Calculated properties

Formula, Space group, System, experimental value, Theory, Mean atomic volume [Å3/atom]
RbNaO, "P4/nmm, #129", under 1.5 GPa, -, PBEsol, 20.7
MoNi2Al, "Fm-3m, #225", -, -, PET-OMat-S (machine-learned potential), 12.9
CrB-type HfAl, Cmcm, -, -, r2SCAN, 18.7
Hf2WSiO8, I-4m2, -, -, r2SCAN, 11.7
dhcp Al, P63/mmc, started as P63/mmc, Al (Fm-3m): volume = 16.60 Å³/atom (diffraction), EAM (force field), 16.6
Mo4AlSe8, "F-43m, #216", -, -, MACE-MPA-0 (machine-learned potential), 20.8
zinc-blende ZnS, F-43m, +2.4% biaxial strain in the (001) plane, unstrained ZnS (F-43m): volume = 19.78 Å³/atom (diffraction), PET-OMAD-S (machine-learned potential), 19.6
Sb4SeTe5, R-3m, -1.5% biaxial strain in the (001) plane, -, PET-OMat-S+D3(BJ) (machine-learned potential), 30.7
In6PAs4Sb, "R3, #146", -, -, PBE, 30.1
Pb2YNbO6, "Fm-3m, #225", -, -, MACE-MPA-0 (machine-learned potential), 15.2
HfZr2N3, "Immm, #71", "(100) biaxial strain, ε = +1%", -, PET-OMat-S (machine-learned potential), 12.1
SbP4TaO10, Pc, -, -, PBE, 15.4